Computed values

DFT-r2SCAN gives MnPtSe4 (P2/m) (remark: not the ground state) a theoretical VBM–CBM gap of 0.00 eV.
DFT-r2SCAN gives BIn3N2P2 (P-4m2) a volume of 16.8 A^3/atom.
DFT-PBEsol predicts that ordered YSb0.2P0.8 (Immm) has a formation energy per atom of -1.55 eV/atom.
r2SCAN+D3(BJ)-ATM gives BaSrBiTaO6 (R3) a formation energy per atom of -2.79 eV/atom.
DFT-HSE06 predicts that O3W (P-421m) (biaxial ε_∥ = -1.5%, (100) plane) (remark: without LO-TO splitting) has a maximum zone-center phonon frequency (no LO-TO splitting) of 1082 cm⁻¹.
LAK predicts that Pd2Ti (I4/mmm) (ε_[100] = +3%, uniaxial) (remark: doubtful) has a strain energy of -3.300 meV per atom.
DFT-HSE06 predicts that N3YZr2 (I4/mmm) has a wavenumber of the lowest-lying optical phonon at the Brillouin zone centre (negative if imaginary) of 179.8 cm⁻¹.
SOGGA11 predicts that CScZr3 (Pm-3m) has a theoretical VBM–CBM gap of 0.00 eV.
DFT-HSE06 gives AlCu4Ta (F-43m) a mean density of states in a window of roughly ±0.2 eV centred on E_F of 0.690 states/eV per atom.
DFT-PBEsol predicts that Fr2I5MoO (I4mm) (-4.5% strain along [110], no Poisson relaxation) (remark: not the ground state) has a highest spin moment of any atom of 0.413 Bohr magnetons, a strain energy of 4.123 meV per atom and a σ_uniaxial (tensile > 0) of -0.752 GPa.
DFT (LDA) predicts that AlGa2N4Sc (P-4m2) (remark: doubtful: it includes the strain energy of another functional's geometry) has a formation energy per atom of -1.43 eV/atom.
BEEF-vdW gives In3Ga3AlAs7 (R3m) (remark: doubtful: it includes the strain energy of another functional's geometry) a formation energy per atom of -0.27 eV/atom.
PET-OMAD-S (machine-learned potential) predicts that anatase-type NOTa ((001)-plane biaxial strain: +1.5%, cell clamped out of plane) has a strain energy of 10.57 meV per atom and an average of the two in-plane principal stresses (tension taken as positive) of 8.248 GPa.
DFT-PBEsol gives emplectite BiCuS2 a wavenumber of the lowest-lying optical phonon at the Brillouin zone centre (negative if imaginary) of 25.30 cm⁻¹, a directionally averaged lattice thermal conductivity κ_L at 300 K of 2.711 W m⁻¹ K⁻¹ and a direction-averaged lattice contribution to the thermal conductivity at 300 K with every element isotopically pure of 2.715 W m⁻¹ K⁻¹. When BiCuS2 (Pnma) is measured, the thermal conductivity is 0.5 W/(m K) (300 K).
DFT-HSE06 gives ordered Sn0.5Ge0.5S2 (Pc) (remark: doubtful: it includes the strain energy of another functional's geometry) a mixing energy relative to SnS2 and GeS2 in the Pna21 structure of -5.073 meV per atom.
MACE-MPA-0 (machine-learned potential) predicts that AsGaIn2N2 (P3m1) has a formation energy per atom of -0.04 eV/atom.
DFT-r2SCAN predicts that Mg4CdZnO6 (P2/m) has a formation energy per atom of -2.40 eV/atom.
DFT-PBEsol gives PdZnZr4 (P4/mmm) a mean density of states in a window of roughly ±0.2 eV centred on E_F of 0.676 states/eV per atom, a Hill-averaged shear modulus G_H of 47.71 GPa, a Hill Young's modulus E_H of 126.4 GPa, an elastic tensor component C11 of 184.8 GPa, an elastic tensor component C12 of 83.88 GPa and an elastic tensor component C13 of 104.2 GPa.
MACE-MPA-0 (machine-learned potential) predicts that AgAlCu2 (I4/mmm) has a wavenumber of the lowest-lying optical phonon at the Brillouin zone centre (negative if imaginary) of 142.6 cm⁻¹.
rMS-RPBEl gives Al6Hf2Ti3Zr (C2/m) a mean density of states in a window of roughly ±0.4 eV centred on E_F of 0.782 states/eV per atom and a mixing energy relative to HfTiAl2 and ZrTiAl2 in the P4/mmm structure of 0.346 meV per atom.
DFT-PBEsol predicts that Cd2PbS2Te (Imm2) (remark: doubtful: it relaxed to a cell whose proportions differ from the given one's by over 8%) has a volume of 28.3 A^3/atom.
DFT-r2SCAN gives Al2Mg2Sr (I4/mmm) a theoretical VBM–CBM gap of 0.00 eV.
TM predicts that CdMg3Se6Zn2 (P3m1) has a theoretical VBM–CBM gap of 1.44 eV.
DFT-PBEsol predicts that Al2NP (R3m) (fixed Ga2NP cell) has a wavenumber of the lowest-lying optical phonon at the Brillouin zone centre (negative if imaginary) of 79.47 cm⁻¹.